## tetragonal calcium metatantalate (CaTa2O6) in P4/mmm
HSE06 results
calculated band gap: 3.6 eV
measured: CaTa2O6 (phase not stated): band gap = 4.0 eV

## hexagonal Cr2Be3B in P6_3/mmc, spin-restricted
r2SCAN results
formation enthalpy: -0.2 eV atom⁻¹

## rhombohedral Li5MgSnBi in R3m
HSE06 results
net magnetic moment μ: 0.0 Bohr magnetons per atom

## CuMnO3 in R3c
r2SCAN results
maximum local moment m_max: 2.75 μ_B
saturation magnetic polarisation Js: 0.49 T
absolute spin polarisation at the Fermi level: 100 %

## fergusonite-type europium tantalate
r2SCAN+rVV10 results
formation enthalpy: -3.3 eV atom⁻¹

## cubic MnFeCoRh in F-43m
PBE results
formation enthalpy: 0.0 eV atom⁻¹

## AgMn2Te4 in Fd-3m
PBE results
formation enthalpy: -0.2 eV atom⁻¹

## Mg2TaN3 in Cc
PBE results
crystallographic density Dx: 7.08 g cm⁻³
E_hull (compound itself excluded from the hull): 18 meV per atom
cohesive energy Ec: 5.57 eV atom⁻¹

## hexagonal Ca2CuZn2As3 in P6_3/mmc
DD-r2SCANH with spin-orbit coupling results
difference between the lowest direct and fundamental band gaps (E_dir − Eg) in DD-r2SCANH: 0.00 eV

## YCl3 in C2/m
HSE06 results
calculated band gap: 6.0 eV

## tetragonal NaMn2AsTe in P4mm
HSE06 results
maximum local moment m_max: 4.29 μ_B
saturation magnetic polarisation Js: 0.00 T
lowest energy among non-FM spin configurations, referenced to FM: -290 meV per magnetic atom

## orthorhombic Cs2AuTaSe4 in Fddd
PBE results
formation enthalpy: -1.0 eV atom⁻¹

## orthorhombic potassium calcium triiodide (KCaI3) in Cmcm
vdW-DF-cx results
crystallographic density Dx: 3.90 g cm⁻³
E_hull (compound itself excluded from the hull): -8 meV per atom
measured: density = 3.81 g/cm³

## MnCl2 in Pnnm
r2SCAN+U results
atomic volume: 23 Å^3/atom

## Sc2RuB6 in Cmmm
PBE results
net magnetic moment μ: 0.0 Bohr magnetons per atom

## rhombohedral NaMoO2 in R-3m
r2SCAN+U results
net magnetization per magnetic atom after relaxation of the spin directions: 0.00 μ_B

## SrSnS2 in P21/c
a fit to the RPA's screening (on r2SCAN's bands) results
screening parameter μ: 1.22 Å⁻¹

## rhombohedral Na2LuIO6 in R3
PBE results
atomic volume: 14 Å^3/atom

## cubic sodium tetrathioantimonate
r2SCAN results
atomic volume: 23 Å^3/atom
measured: Na3SbS4 (P-421c): volume = 23.39 Å³/atom (diffraction)

## triclinic ZnMnSbF7 in P1
r2SCAN+rVV10 results
maximum local moment m_max: 4.16 μ_B
saturation magnetic polarisation Js: 0.00 T
lowest energy among non-FM spin configurations, referenced to FM: -1 meV per magnetic atom

## ScPdSn in P-62c
PBE results
formation enthalpy: -0.8 eV atom⁻¹

## rhombohedral CaLa2Au3Sn3 in R3m
r2SCAN results
atomic volume: 27 Å^3/atom

## tetragonal CaMn2Sn2 in I4/mmm
r2SCAN results
crystallographic density Dx: 5.43 g cm⁻³
E_hull (compound itself excluded from the hull): 12 meV per atom
cohesive energy Ec: 3.35 eV atom⁻¹
density of states at the Fermi level: 0.26 per eV per atom

## monoclinic Cu2PdCl4 in P2_1/c
r2SCAN+rVV10 results
crystallographic density Dx: 4.27 g cm⁻³
E_hull (compound itself excluded from the hull): 26 meV per atom
cohesive energy Ec: 3.23 eV atom⁻¹